{"formula": "WMoTe₄", "sg": "Pmmn", "case": "-1.5% uniaxial strain along [001]", "xc": "rVV10", "average electron effective mass [m₀]": 0.52}
{"formula": "Sn2S3Se", "case": "sheet", "xc": "r2SCAN meta-GGA", "remark": "doubtful: it includes the strain energy of another functional's geometry", "ΔEf [eV/atom]": -0.46}
{"formula": "InGa₃P₂As₂", "sg": "Pmm2", "case": "+1% biaxial strain in the (001) plane", "xc": "GLLB-SC", "average electron effective mass [m₀]": 0.07}
{"formula": "Pd₃Ni₃Mn₂N₂", "sg": "P4mm", "xc": "DFT (PBE)", "total magnetic moment per atom [μB/atom]": 1.01}
{"formula": "L21 TmAg₂In", "xc": "DFT (PBEsol)", "volume [Å^3/atom]": 20.5, "observed": "volume = 20.24 Å³/atom (diffraction)"}
{"formula": "Co₂Rh", "sg": "I4/mcm", "xc": "PET-OMat-S (machine-learned potential)", "volume [Å^3/atom]": 13.3}
{"formula": "Ni4TiGeO8", "sg": "F-43m", "xc": "DFT (PBEsol)", "remark": "not the ground state; without LO-TO splitting", "ω_max(Γ) [1/cm]": 712}
{"formula": "full-Heusler CrCo₂Al", "case": "+2.4% biaxial strain in the (001) plane", "xc": "DFT (PBEsol)", "mean density of states in a window of roughly ±0.2 eV centred on EF [states/eV per atom]": 0.973, "mean carrier speed at the Fermi energy [10⁵ m/s]": 1.278, "near-EF spin polarization [%]": 98.99, "max. atomic spin moment ms [μB]": 1.553, "half-trace of the in-plane stress tensor (compression negative) [GPa]": 5.344}